Calculated properties

When S3 Zr1 in P2$_{1}$/m, #11 is calculated with mBJ, the calculated max. energy gap near E$_{F}$ is 1.796 eV and the calculated HOMO-LUMO energy gap ΔE$_{HL}$ is 1.796 eV. Experimentally, it has a band gap of 2.0 eV (roughly, at an unstated temperature).